First-principles data

crystal, symmetry, case, functional, remark, result, lab value
ScGeSbTe4, "R3m, no. 160", +3% biaxial strain parallel to (0001), r2SCAN+rVV10, -, computed lowest direct bandgap 0.267 eV, -
InAl3PSb3, "R3m, no. 160", "ε = -3% along [11-20], all other strain components zero", HSE06 hybrid DFT, -, computed lowest direct bandgap 0.980 eV; strain energy 9.066 meV atom⁻¹; uniaxial stress σ (positive in tension) -3.489 GPa, -
Sr2CdBi2, "Cmc2_1, no. 36", -, PBEsol+D3, doubtful: the gap is so narrow that the bands may be crossed or inverted, computed lowest direct bandgap 0.044 eV, -
scheelite-type CaMoO4, "I4_1/a, no. 88", "+1% biaxial strain in (110), no Poisson relaxation", r2SCANh, -, computed lowest direct bandgap 4.821 eV, "unstrained CaMoO4 (tetragonal scheelite, I41/a): band gap = 4.5 eV (single crystal, optical absorption)"
ScYSe3, P21/m, -, r2SCAN50, -, computed lowest direct bandgap 4.313 eV, -
AlBN2, "Pmn2_1, no. 31", pressurized to 16 GPa, WC, -, computed lowest direct bandgap 4.658 eV, -
Zn2AlBiO6, "R3, no. 146", -, HSE06 hybrid DFT, -, computed lowest direct bandgap 2.614 eV, -
MgCdZn2O4, "I-4m2, no. 119", +3% biaxial strain parallel to (001), M06-2X, -, computed lowest direct bandgap 7.051 eV, -
Pb4Cd2Se5Te, "P-3m1, no. 164", -, DFT-LDA, -, computed lowest direct bandgap 0.339 eV, -
Li2SiS3, "Cc, no. 9", -, DD-r2SCANH+SOC, -, computed lowest direct bandgap 5.250 eV, -
KNbO3, Amm2, "+2.4% biaxial strain in the (001) plane, other dimensions held", DD-RSH-CAM, -, computed lowest direct bandgap 5.438 eV, -
AgAlTe2, I-42d, "+1.6% biaxial strain in the (110) plane, other dimensions held", HSE06 hybrid DFT, -, computed lowest direct bandgap 1.930 eV, unstrained AgAlTe2 (I-42d): band gap = 2.27 eV
RbTaF6, Fm-3m, +2% uniaxial strain along [001], HISS, -, computed lowest direct bandgap 9.871 eV, -
ordered Rb0.5Li0.5Br, "Immm, no. 71", "ε = +1.5% along [100], all other strain components zero", DD-r2SCANH, -, computed lowest direct bandgap 7.263 eV, -
RbN3, "I4/mcm, no. 140", fixed CsN3 cell, DFT-LDA, -, computed lowest direct bandgap 3.799 eV, -
In2ScAlAs4, "R3m, no. 160", fixed In2GaAlAs4 cell, HSE06 hybrid DFT, -, computed lowest direct bandgap 1.785 eV, -